Simulation summary

[HSE06@PBE] Mg2HgCdSe4 (Pmm2, orthorhombic), [010], [100] shear strain component = +1.5%: computed direct band gap = 1.738 eV
[GGA-PBEsol] PdRh (P4/mmm, tetragonal), at the lattice parameters of CoPd: average nearest-neighbor distance = 2.618 Å, avg. NN distance at the Rh site (12 neighbors) = 2.622 Å
[LAK] IrMoSiGe (Pmm2, orthorhombic), external pressure of 6 GPa: computed VBM–CBM gap = 0.0 eV
[GGA-PBEsol] ZrHfO4 (Cmmm, orthorhombic): computed direct band gap = 3.661 eV
[AM05] Cr2TlKF6 (Fm-3m, cubic), +3% biaxial strain parallel to (001): volume per atom = 15 Å³ per atom
[GGA-PBEsol] SnGeO4 (I41md, tetragonal), +3% (001) biaxial strain, out-of-plane dimension fixed (remark: without LO-TO splitting): maximum zone-center phonon frequency (no LO-TO splitting) = 727 cm-1
[SevenNet-l3i5 (machine-learned potential)] NbHfSr2O6 (P4/mmm, tetragonal): c44 = 50.74 GPa, ν_VRH = 0.308, polycrystalline longitudinal elastic wave velocity vl = 6.383 km s⁻¹, polycrystalline transverse sound velocity = 3.362 km s⁻¹, Debye temperature from elastic wave velocities = 464.5 K
[PET-MAD-S 1.6 (machine-learned potential)] AlSb (Cmcm, orthorhombic): volume per atom = 23 Å³ per atom; vs measured: AlSb (F-43m): volume 28.86 Å³/atom (diffraction)
[PET-OMat-S (machine-learned potential)] ZnMgO2 (Pm, monoclinic), +1% biaxial strain parallel to (001): volume per atom = 10 Å³ per atom
[GGA-PBEsol] In5Al2PAs6 (Imm2) (remark: doubtful: the gap is so narrow that the bands may be inverted): directional harmonic mean hole mass ⟨1/mh*⟩⁻¹ = 0.058 m_0
[r²SCAN] Zn3MgSb2S (P4/mmm, tetragonal): computed VBM–CBM gap = 0.0 eV
[PBE+U] VPb3O4F (I4/mcm, tetragonal): ΔHf = -1.8 eV/atom
[MACE-MPA-0 (machine-learned potential)] MnFeB2 (I-4m2, tetragonal): lowest optical phonon frequency at Γ (imaginary shown as negative) = 187.6 cm-1
[PBE+D3(BJ)] RbGeBrI2 (Cm), +3.6% uniaxial strain along [001]: computed VBM–CBM gap = 0.9 eV
[AM05] BiFeV (F-43m, cubic): lowest optical phonon frequency at Γ (imaginary shown as negative) = 194.1 cm-1
[PBE+U] ZnHgS2 (P63mc, hexagonal): directional harmonic mean hole mass ⟨1/mh*⟩⁻¹ = 0.230 m_0
[LAK] Ti4AlC2Sn (P-6m2, hexagonal): density of states within about 0.2 eV of the Fermi energy = 0.320 states/eV per atom
[GGA-PBEsol] Mg4CdS3Se2 (R3m, rhombohedral): ΔHf = -1.2 eV/atom
[PBE+D3(BJ)] WS3 (P-421m, tetragonal): computed direct band gap = 1.100 eV
[GGA-PBEsol] CoMgO2 (P3m1, trigonal) (remark: not the ground state): volume per atom = 12 Å³ per atom
[optB88-vdW] VFe6Co5 (Cmmm), +6.75% shear strain between [100] and [010] (remark: doubtful): net magnetization = 1.9 μ_B/atom
[GGA-PBEsol] LiNbO3-type SnMgO3, uniaxial strain ∥ [0001]: -3%, transverse dimensions constant (remark: without LO-TO splitting): maximum zone-center phonon frequency (no LO-TO splitting) = 691 cm-1
[MACE-MPA-0 (machine-learned potential)] CoNiO2 (R-3m, rhombohedral), +2.25% biaxial strain parallel to (0001): strain energy = 6.256 meV per atom, mean in-plane normal stress in the tension-positive convention = 3.689 GPa
[PET-OMAD-S (machine-learned potential)] Co6LiP4 (P-6m2, hexagonal), +4.5% (10-10) biaxial strain, out-of-plane dimension fixed: strain energy = 59.02 meV per atom, mean in-plane normal stress in the tension-positive convention = 17.54 GPa
[GGA-PBE] MgCo2O4 (Fd-3m), started as Fd-3m: volume per atom = 10 Å³ per atom
[rVV10] WZrS2Te2 (P-6m2), +0.5% biaxial strain in the (0001) plane: density of states within about 0.2 eV of the Fermi energy = 0.575 states/eV per atom
[GGA-PBE] Hf2CSi (R-3m, rhombohedral), +2% biaxial strain parallel to (0001): mean in-plane normal stress in the tension-positive convention = 4.563 GPa
[r²SCAN] Ge3Sn (P63mc, hexagonal) (remark: doubtful): density of states within about 0.2 eV of the Fermi energy = 0.032 states/eV per atom
[PBE+D3] cubic BaF2 (Fm-3m, cubic): static relative permittivity = 8; vs measured: static permittivity 7.33 (fluorite, single crystal, at 1 MHz)
[r²SCAN] SiMo4Ge7 (Pm, monoclinic), +3% biaxial strain parallel to (001): density of states within about 0.4 eV of the Fermi energy = 0.143 states/eV per atom, strain energy = 28.47 meV per atom, mean in-plane normal stress in the tension-positive convention = 9.482 GPa
[GGA-PBEsol] MnTi3 (Pm-3m, cubic): net magnetization = 0.4 μ_B/atom
[MACE-MPA-0 (machine-learned potential)] PbCu3 (P-6m2, hexagonal): volume per atom = 18 Å³ per atom